| Formula | Space group | Method | Remark | Result | measured |
|---|---|---|---|---|---|
| InP | - | r²SCAN | - | unit-cell edge length a 5.907 Å; mass density 4.699 g/cm³; average nearest-neighbor distance 2.558 Å; shortest In–neighbor distance in the first coordination shell 2.558 Å; distance from indium to the furthest atom in its first coordination sphere 2.558 Å | a = 5.86 Å (cubic), density 4.79 g/cm³ (theoretical density) |
| Sn₃AsO₄F₃ | #146 | vdW-DF2 | - | effective mass of electrons 1.18 m₀ | - |
| BaCu₂BP | #107 | r²SCAN | - | atomic volume 18 Å³/atom | - |
| WRh₂ | #71 | GGA-PBEsol | - | mass density 15.25 g/cm³; average nearest-neighbor distance 2.703 Å; unit-cell edge length a 2.717 Å; cell parameter along the b axis 3.800 Å; lattice constant c 8.221 Å; average Rh-site bond length (12 nearest neighbors) 2.716 Å | - |
| In₃Sn₂GeSb₃ | #146 | revTPSS | - | theoretical band gap Eg 0.0 eV | - |
| HfNbC2 | R3m | PET-OMat-S (machine-learned potential) | - | E_f -0.5 eV/atom | - |
| AgZr₃ | #187 | HISS+SOC | - | atomic volume 22 Å³/atom | AgZr3 (P4/mmm): volume 20.78 Å³/atom (diffraction) |
| Ag₃VTe₄ | #215 | PET-OMAD-S (machine-learned potential) | without LO-TO splitting | highest-frequency Γ mode without LO–TO splitting 265 cm^-1 | - |
| Hf₂Ir₂BiSb | #115 | r²SCAN | - | mass density 13.86 g/cm³; average nearest-neighbor distance 2.745 Å; average bond length from Sb to its 4 closest atoms 2.728 Å; average bond length from Bi to its 4 closest atoms 2.778 Å | - |
| NiRhF₆ | #148 | HSE06 | - | largest on-site spin moment 1.810 μB | - |
| CsRhSe₂ | #160 | GGA-PBEsol | - | single-crystal elastic constant C13 35.02 GPa; single-crystal elastic constant C33 85.41 GPa; single-crystal elastic constant C44 27.30 GPa; Poisson's ratio (Hill) 0.281; vL (polycrystal) 3.863 km s⁻¹; shear sound speed (polycrystalline) 2.133 km s⁻¹ | - |
| ZrAgIn | F-43m | GGA-PBEsol | - | atomic volume 22 Å³/atom | - |